crystal  symmetry  case  measured  theory  remark  result
Sc4PdNi3  R-3m  -2% biaxial strain in the (0001) plane  -  SOGGA  -  mean atomic volume 15 Å³/atom
tetragonal Tl2NiSnTe4  I-42m  -  -  HSE06  -  magnetic moment per atom 0.0 Bohr magnetons per atom
Sn5Ge3O8  P4mm  +0.75% biaxial strain in the (001) plane  -  r2SCAN+rVV10  -  calculated E_g 0.4 eV
tetragonal PdFeCl4  I-4  UUDD spin arrangement  -  sX-LDA  -  magnetic moment per atom 0.0 Bohr magnetons per atom
rhombohedral CdSb2S4  R-3m  -  -  HSE06+D3  -  calculated density 4.947 g cm⁻³; average distance from each atom to its closest neighbor 2.668 Å; cell length a 3.892 Å; lattice parameter c 37.16 Å; mean bond length between the Sb site and its 6 nearest neighbours 2.756 Å
BaTa2S6  C2/m  -  -  PET-OMat-S (machine-learned potential)  -  Voigt–Reuss–Hill shear modulus 15.94 GPa; polycrystalline Young's modulus (Hill) 42.59 GPa; isotropic Poisson ratio (VRH) 0.336; longitudinal sound speed in the polycrystalline material 3.735 km s⁻¹; aggregate shear-wave velocity V_S 1.857 km s⁻¹; Debye temperature derived from elastic moduli 205.3 K
tetragonal BaCoS2  -  -  a = 4.568, c = 8.942 Å (diffraction)  r2SCAN  -  cell length a 4.477 Å; lattice parameter c 8.975 Å; calculated density 4.808 g cm⁻³; average distance from each atom to its closest neighbor 2.526 Å
Ga4Bi3Sb  I4mm  on the lattice of In4Bi3Sb  -  HSE06  -  elastic stiffness constant C11 24.66 GPa; elastic stiffness constant C12 30.26 GPa; elastic stiffness constant C13 9.58 GPa; elastic stiffness constant C33 7.11 GPa; elastic stiffness constant C44 -15.14 GPa
hexagonal KRbLa2O4  P-6m2  -  -  LDA (VWN)  doubtful  m_e* 0.53 m₀
trigonal Ba3SSe2  P-3m1  -1% (11-20) biaxial strain  -  LDA  -  E_strained − E_unstrained 2.036 meV per atom; average in-plane stress (tensile positive) -0.887 GPa
hexagonal Mn5Co  P-62m  applied [0001]–[11-20] shear of +4.5%  -  rSCAN  -  density of states within about 0.2 eV of the Fermi energy 1.213 states/eV per atom
tetragonal Y2ScGaN4  I-4m2  -  -  PBEsol  -  calculated smallest direct gap 0.549 eV